Computed values

Crystal & Space group & experimental value & Functional & Average volume per atom [Å^3/atom] \\
\hline
AcSbTe & I4/mmm & - & r2SCAN & 34.3 \\
purple plague (AuAl2) & Fm-3m & volume = 18.00 Å³/atom (diffraction) & PBEsol & 18.0 \\
PtSc2N2 & I4/mmm & - & r2SCAN & 12.4 \\
NaCaCu2O4 & Amm2 & - & r2SCAN+rVV10 & 12.0 \\
KReO4 & F-43m & KReO4 (I41): volume = 16.84 Å³/atom (diffraction) & r2SCAN & 42.6 \\
Ta3O7F & P2/m & - & r2SCAN+rVV10 & 13.3 \\
Rb3Cu3Sb2 & R-3m & - & HSE06 & 32.2 \\
MgSnN2 & Pna21 & - & r2SCAN+rVV10 & 13.8 \\
Ba2LuIrO6 & Fm-3m & - & r2SCAN & 14.2 \\
MgPtTe & F-43m & - & r2SCAN+rVV10 & 21.1 \\
sodium aluminum fluoride & P-31c & Na3AlF6 (P21/c): volume = 11.74 Å³/atom (diffraction) & r2SCAN+rVV10 & 12.6 \\
Bi4O7 & P21 & Bi4O7 (P-1): volume = 15.47 Å³/atom (diffraction) & r2SCAN+rVV10 & 15.2 \\